With r²SCAN+U, we obtain for Cu₃Co₉O₁₆ (P4̄m2, No. 115) a largest atomic moment of 2.47 μB, a magnetisation of 0.09 T and a lead of parallel spins over the best other order of -3 meV per magnetic atom.
With DFT (r2SCAN), we obtain for Cu₂ZrGeO₆ (I4/mmm, No. 139) a formation energy of -1.63 eV per atom.
With r²SCAN+rVV10, we obtain for Zn₃SnSe₅ (C222₁, No. 20) a net magnetic moment of 0.00 μB per atom.
With DFT (r2SCAN), we obtain for Y₂TiN₂ (P4/nmm, No. 129) a density of 5.42 g/cm³, an energy above competing phases of 59 meV/atom, a cohesive energy of 6.05 eV/atom and a states at Fermi level of 0.36 per eV per atom.
Calculations on bismuth niobate (Cc, No. 9) with DFT (r2SCAN) yield a volume of 18.2 Å³ per atom. When BiNbO4 (P-1) is measured, the volume is 13.55 Å³/atom (diffraction).
Calculations on AgAu₂O₄ (Cmmm, No. 65) with DFT (r2SCAN) yield a bulk modulus of 60 GPa.
Calculations on Li₆O₂(O₂) (C2/m, No. 12) with DFT (r2SCAN) yield a net magnetic moment of 0.00 μB per atom.
Calculations on MnInAl₂ (P4/nmm, No. 129) with DFT (r2SCAN) yield a net magnetic moment of 0.08 μB per atom.
Calculations on a (100)-oriented surface of Ta₆ReAu (Pm3̄, No. 200) with DFT (r2SCAN) yield a surface energy of 2.87 J/m².
With r²SCAN+rVV10, we obtain for ZrWS₅ (Cmcm, No. 63) a density of 4.98 g/cm³, an energy above competing phases of 280 meV/atom, a cohesive energy of 5.19 eV/atom and a states at Fermi level of 0.14 per eV per atom.
Calculations on a (010)-oriented surface of FeNi₂Ge₃ (Pnma, No. 62) with DFT (r2SCAN) yield a surface energy of 1.55 J/m².
With r²SCAN+U+rVV10, we obtain for CaMnGeO4 (Pnma) a largest atomic moment of 4.27 μB, a magnetisation of 0.00 T and a lead of parallel spins over the best other order of -4.2 meV per magnetic atom.
With r²SCAN+rVV10, we obtain for bismuth oxide (P1̄, No. 2) (no spin) a formation energy of -1.26 eV per atom. Experiment gives Bi2O3 (P21/c) a formation enthalpy of -573.9 kJ/mol, or -1.19 eV/atom.
With PBEsol+DMFT at 600 K with a fixed double counting, we obtain for ScTi2N2 (Immm) a magnetic ions' share of the states at the poorer edge of the gap by DMFT, taken as 0 if there is no gap or a wide band sets it of 0.00 %.
With DFT (r2SCAN), we obtain for CuIn₂Ge₂N₅ (P2₁, No. 4) a formation energy of -0.06 eV per atom.
Calculations on AuCAs (Cmcm, No. 63) with r²SCAN+rVV10 yield a net magnetic moment of 0.00 μB per atom.
Calculations on Cr₅Sn (C2/m, No. 12) with DFT (r2SCAN) yield a formation energy of 0.11 eV per atom.
With r²SCAN+U, we obtain for Al₂WO₆ (P4₂/mnm, No. 136) a density of 6.40 g/cm³ and an energy above competing phases of 4 meV/atom.
Calculations on MgTiN₂ (R3̄m, No. 166) with DFT (r2SCAN) yield a density of 4.26 g/cm³, an energy above competing phases of -119 meV/atom and a cohesive energy of 5.56 eV/atom.
With DFT (r2SCAN), we obtain for MnFeSn₄ (P4/nbm, No. 125) a net magnetic moment of 0.00 μB per atom.
Calculations on Si₂B₂O₇ (C2, No. 5) (no spin) with DFT (r2SCAN) yield a volume of 7.7 Å³ per atom.
Calculations on NiFeHTeO₆ (P2₁, No. 4) with r²SCAN+U yield a bulk modulus of 143 GPa.
Calculations on Sr₈YV₃O₁₆ (I4/m, No. 87) with r²SCAN+U yield a volume of 14.1 Å³ per atom.
With r²SCAN+U, we obtain for calcium ferrate(IV) (P6₃/mmc, No. 194) a calculated band gap of 0.27 eV.
With DFT (r2SCAN), we obtain for HfSi₂N₄ (R3̄m, No. 166) a formation energy of -1.26 eV per atom.
With DFT (r2SCAN), we obtain for K₂LiRhH₆ (Fm3̄m, No. 225) a volume of 11.9 Å³ per atom.
Calculations on chromium (Im3̄m, No. 229) with DFT (r2SCAN) yield a largest atomic moment of 2.51 μB, a magnetisation of 0.00 T, a size of the spin polarisation at Fermi level of 0.00 % and a lead of parallel spins over the best other order of -260.3 meV per magnetic atom. Experiment gives it an ordered moment of 0.6 μB (bcc, for Cr, antiferromagnetic).
With r²SCAN+rVV10, we obtain for a (110)-oriented surface of NaBiSn₂Te₄ (P4/mmm, No. 123) a surface energy of 0.38 J/m².
With r²SCAN+rVV10, we obtain for Fe₂Ga₂Te₅ (P2, No. 3) a volume of 28.2 Å³ per atom.
Calculations on BaMnTaO₅ (C2/m, No. 12) with r²SCAN+U yield a density of 7.06 g/cm³ and an energy above competing phases of 53 meV/atom.
Calculations on Li₃MgMn₄SiAs₃ (Pmm2, No. 25) with DFT (r2SCAN) yield a largest atomic moment of 3.67 μB, a magnetisation of 0.00 T, a size of the spin polarisation at Fermi level of 0.00 % and a lead of parallel spins over the best other order of -343.7 meV per magnetic atom.
With r²SCAN+rVV10, we obtain for FePb₂Sb (C2/m, No. 12) (remark: the magnetic order is undecided) a largest atomic moment of 2.95 μB, a magnetisation of 0.28 T and a size of the spin polarisation at Fermi level of 22 %.